Computed values

## L10 FeNi [P4/mmm, No. 123], +1.5% uniaxial strain along [110]
DFT-PBEsol results
min. optical phonon freq. at Γ (imag. as negative): 207.7 cm⁻¹

## MnCo4Ge6 [I-42m]
GAM results
cell volume per atom: 14.7 Å^3/atom

## N3ScW [C2/m, No. 12]
MACE-MPA-0 (machine-learned potential) results
remark: doubtful: it relaxed to a cell whose proportions differ from the given one's by over 8%
bulk elastic modulus: 132 GPa

## AlGa7S8 [P3m1, No. 156], +2% biaxial strain in the (0001) plane
DFT (LDA) results
average electron effective mass: 0.21 mₑ

## Ge2Sn [C222_1, No. 20]
GFN1-xTB (tight binding) results
remark: doubtful: it relaxed to a cell whose proportions differ from the given one's by over 8%
bulk elastic modulus: 72 GPa

## Pb4SSeTe2 [Imma, No. 74], Imma order with 62% unlike pairs
GFN1-xTB (tight binding) results
cell volume per atom: 27.5 Å^3/atom

## NiGaF5 [Immm], on the lattice of ZnGaF5
PBEsol+DMFT results
largest screened d-shell local moment in the paramagnetic phase: 1.947 μ_B
instantaneous d-shell moment (maximum over sites): 1.960 μ_B

## C6FeP6Pb2 [P-3, No. 147]
DFT-r2SCAN results
remark: doubtful
directionally averaged hole effective mass (harmonic mean): 0.805 mₑ

## CoGeO3 [R32, No. 155]
r2SCAN+rVV10 results
E_f: -1.56 eV per atom

## Br5In2K3 [I4/mmm, No. 139], -3.6% biaxial strain in the (100) plane, other dimensions held
DFT-PBEsol results
average electron effective mass: 0.28 mₑ

## C5H9NO6S [P-1], +3% uniaxial strain along [001], other dimensions held
DD-r2SCANH results
calculated smallest valence-to-conduction band gap at the same k-point: 7.095 eV

## MgHg2ZnS4 [R3m]
PET-OMat-S (machine-learned potential) results
E_f: -0.60 eV per atom

## InN5Sc4 [I4/m, No. 87], -0.75% biaxial strain in the (001) plane
DFT-r2SCAN results
a-axis length: 7.134 Å
unit-cell parameter c: 4.559 Å
crystal density: 5.221 g/cc
average nearest-neighbor distance: 2.204 Å
shortest In–neighbor distance in the first coordination shell: 2.279 Å
longest In–neighbour distance in the first coordination sphere: 2.325 Å

## alpha-O3SiSr [C2/c, No. 15], +2.4% uniaxial strain along [010], other dimensions held
DFT-PBEsol results
average electron effective mass: 0.45 mₑ

## Bi4SSe7 [Cm, No. 8], -1.6% uniaxial strain along [010]
HSE06+D3(BJ) results
calculated smallest valence-to-conduction band gap at the same k-point: 1.328 eV

## Cu2Fe2O5S2Sr3 [I4/mmm, No. 139], +2% biaxial strain in the (001) plane
DFT-r2SCAN results
a-axis length: 3.991 Å
unit-cell parameter c: 25.96 Å
crystal density: 5.186 g/cc
average nearest-neighbor distance: 2.232 Å
shortest Cu–neighbor distance in the first coordination shell: 2.411 Å
longest Cu–neighbour distance in the first coordination sphere: 2.411 Å

## Al4As3P [Amm2, No. 38], on the lattice of Ga4PAs3
PET-OMAD-S+D3(BJ) (machine-learned potential) results
bulk elastic modulus: 82 GPa

## S8W3Zr [P-6m2, No. 187], on the lattice of W3VS8
rSCAN results
electronic density of states near the Fermi level (within about 0.4 eV): 0.122 states/eV per atom

## Fe2Ru9Cu [P4/mmm]
rMS-RPBEl results
electronic density of states near the Fermi level (within about 0.4 eV): 1.105 states/eV per atom
spin polarization P close to the Fermi level: -0.08 %
maximum site-projected spin moment: 2.240 μ_B

## PbSe [I4/mmm]
DFT-HSE06 results
calculated band gap: 0.79 eV
experiment: PbSe (cubic, Fm-3m): band gap 0.27 eV (300 K)

## Br4Xe [I4/m, No. 87], at 4 GPa
optB86b-vdW results
remark: doubtful: the gap is so narrow that the bands may be crossed or inverted
calculated smallest valence-to-conduction band gap at the same k-point: 0.343 eV

## Ni2Ag2In5Bi [P3m1], at 1.5 GPa
DFT-r2SCAN results
a-axis length: 4.523 Å
unit-cell parameter c: 11.71 Å
crystal density: 8.938 g/cc
average nearest-neighbor distance: 2.752 Å
shortest In–neighbor distance in the first coordination shell: 2.633 Å
longest In–neighbour distance in the first coordination sphere: 3.466 Å

## BiF6Ti [R-3, No. 148], +1.5% uniaxial strain along [0001], other dimensions held
DFT-PBEsol results
magnetic moment: 0.12 μ_B/atom

## S2TaTe2W [P3m1, No. 156], -3.6% biaxial strain in the (0001) plane
DFT (LDA) results
calculated band gap: 0.00 eV

## Zn2CdBe4STe6 [Cm]
DFT-r2SCAN results
cell volume per atom: 24.5 Å^3/atom

## Pd3Ir [P63/mmc]
PET-OMat-S (machine-learned potential) results
C44: 38.02 GPa
νH: 0.368
isotropic aggregate VP: 4.466 km/s
transverse sound velocity vt of the polycrystalline aggregate: 2.043 km/s
θD from elastic constants: 277.5 K

## Bi2Te3-type In2Te3, +2.25% uniaxial strain along [11-20]
DFT (LDA) results
electronic density of states near the Fermi level (within about 0.2 eV): 0.312 states/eV per atom

## 1T-VSe2 [P-3m1]
r2SCAN+D3(BJ) results
calculated band gap: 0.00 eV

## Hf3Mn2Si4 [C2/m, No. 12], +0.75% biaxial strain in the (001) plane
OFR2 results
electronic density of states near the Fermi level (within about 0.2 eV): 0.525 states/eV per atom

## rock-salt LaSb [Fm-3m]
DFT-PBEsol results
cell volume per atom: 33.6 Å^3/atom
experiment: volume 33.93 Å³/atom (diffraction)

## AuIn4La12Pd [P-62m, No. 189], -2.25% biaxial strain in the (0001) plane
DFT-HSE06 results
cell volume per atom: 31.9 Å^3/atom

## GeMnSc [P4/nmm, No. 129]
r2SCAN+rVV10 results
remark: doubtful: it includes the strain energy of another functional's geometry
energy relative to the P-62m phase: 11.61 meV per atom